Compound & Space group & System & Method & Theoretical minimum direct band gap [eV] & experiment \\
\hline
niobium oxide (Nb2O3) & No. 148 & (10-11) surface, 12.5 Å thick & N12-SX & 1.130 & - \\
K2NaSbO4 & No. 82 & (100) surface, 12.2 Å thick & PBEsol & 2.589 & - \\
MgGeN2 & No. 14 & - & HSE12 & 4.277 & MgGeN2 (Pna21): band gap = 4.28 eV (film, optical transmittance) \\
K2MoO2S2 & C2/c & (001) surface, 12.3 Å film & HSEsol+SOC & 3.300 & - \\
ordered Hg0.2Zn0.8S0.2Te0.8 & No. 160 & (11-20) surface, 8.5 Å thick & r2SCAN+rVV10 & 1.812 & - \\
CsAgBr2 & P4/nmm & (100) surface, 10.4 Å film & PBEsol & 2.377 & - \\
cesium silver chloride (Cs2AgCl7) & No. 139 & (010) surface, 15.1 Å thick & HISS & 2.201 & - \\
cesium magnesium thallium telluride (CsMgTlTe2) & No. 12 & (010) surface, 9.4 Å thick & r2SCAN & 2.182 & - \\
PdSeO3 & C2/m & - & HISS & 3.596 & - \\
BeHg2Te3 & Cmc21 & (100) surface, 19.6 Å film & GAM & 0.894 & - \\
cadmium tin bromide (Cd2SnBr6) & No. 12 & freestanding sheet, number of layers: 2 & HSE06+D3 & 3.485 & - \\
TlCdSbCl6 & No. 149 & (11-20) surface, 3.4 Å thick & PBEsol & 2.399 & - \\
ordered In0.75Ga0.25Se & No. 6 & freestanding sheet, number of layers: 2 & HSE06@PBE & 1.756 & - \\
copper niobium oxide (CuNbO3) & No. 2 & - & r2SCAN & 1.519 & CuNbO3 (C2/m): smallest direct gap = 2.09 eV (powder, diffuse reflectance) \\
Ga2Al2NP3 & No. 8 & (010) surface, 3.7 Å thick & LDA & 2.443 & - \\
In5N3P2 & No. 160 & (11-20) surface, 5.6 Å thick & HSE06 & 1.357 & - \\